Calculated properties

Compound & Symmetry & System & Functional & Remark & Result & observed \\
\hline
In4GaN2As3 & R3m & - & DFT (PBE) & - & volume 22.6 Å³ per atom & - \\
rhombohedral In₂Ga₂AsP₃ & No. 160 & - & LAK & doubtful: it includes the strain energy of another functional's geometry & formation energy -0.46 eV atom⁻¹ & - \\
W4SeTe7 & P3m1 & - & rVV10 & - & m_e* 0.53 mₑ & - \\
CuAu-I ordered InGaAs₂ & No. 115 & - & PET-OMAD-S (machine-learned potential) & - & bulk modulus K 58 GPa & - \\
monoclinic In₅P₂AsBi₂ & No. 8 & - & DFT (PBEsol) & - & volume 30.4 Å³ per atom & - \\
Fe4Co3Ni & Cmmm & -0.75% uniaxial strain along [010] & DFT (PBE) & - & net magnetization 2.12 μ_B/atom & - \\
PdTaNbTe₆ & - & 2D form & DFT (PBE) & - & work function Φ 4.69 eV & - \\
Ge₂SSe₃ & - & 2D form & DFT (PBE) & - & DOS near E_F (about ±0.2 eV) 0.225 states/eV per atom & - \\
rhombohedral LiAsBr₄ & No. 166 & - & DFT-LDA & - & theoretical VBM–CBM gap 0.00 eV & - \\
trigonal MnRuCo₂Ge₂ & No. 164 & - & DFT (PBE) & - & volume 12.7 Å³ per atom & - \\
monoclinic Ga₈P₃As₃Sb₂ & No. 6 & - & DFT (r2SCAN) & - & formation energy -0.37 eV atom⁻¹ & - \\
Bi₂InSbTe₆ & - & 2D form & PBEsol+D3 & doubtful & E_vac − E_VBM 5.18 eV & - \\
cubic perovskite strontium ferrate(IV) & No. 221 & - & DFT (PBE) & - & bulk modulus K 149 GPa & bulk modulus = 146 GPa \\
WSSe & P-6m2 & - & DFT-LDA & doubtful: it includes the strain energy of another functional's geometry & formation energy -0.81 eV atom⁻¹ & - \\
orthorhombic Sr₅Fe₂CrO₁₀ & No. 42 & - & PBE+U & - & formation energy -2.62 eV atom⁻¹ & - \\
monoclinic Sr₂HfTaO₆ & No. 12 & - & MACE-MPA-0 (machine-learned potential) & - & bulk modulus K 157 GPa & - \\
Co4TiZrSi4 & C2/m & - & PET-OMat-S (machine-learned potential) & without LO-TO splitting & highest-frequency Γ mode without LO–TO splitting 504 cm-1 & - \\
tetragonal tungsten trisulfide & No. 130 & - & DFT (PBEsol) & - & Voigt–Reuss–Hill shear modulus 20.43 GPa; isotropic Young's modulus in the Voigt–Reuss–Hill (VRH) scheme 49.93 GPa; c11 148.8 GPa; c12 32.56 GPa; c13 11.98 GPa & - \\
tetragonal SrZr₃O₆ & No. 123 & - & MACE-MPA-0 (machine-learned potential) & - & volume 14.5 Å³ per atom & - \\
rhombohedral TlBPAs & No. 160 & - & PBE+D3 & - & DOS at E_F 0.148 states/eV per atom & - \\
monoclinic SiGe & No. 8 & - & HSE06@PBE & - & theoretical VBM–CBM gap 1.03 eV & Si0.5Ge0.5 (alloy, amorphous): optical gap = 1.43 eV (film, hydrogenated a-Si,Ge:H, about 50 at.% Ge, magnetron sputtered, Tauc plot) \\
shandite-type Ni₃Sn₂S₂ & - & - & rev-vdW-DF2 & - & volume 17.1 Å³ per atom & volume = 16.25 Å³/atom (diffraction) \\
tungsten disulfide & - & 2D form & DFT-LDA & - & DOS near E_F (about ±0.2 eV) 0.254 states/eV per atom & - \\
orthorhombic Sc₂InN₃ & No. 71 & - & SevenNet-0+D3(BJ) (machine-learned potential) & without LO-TO splitting & highest-frequency Γ mode without LO–TO splitting 564 cm-1 & - \\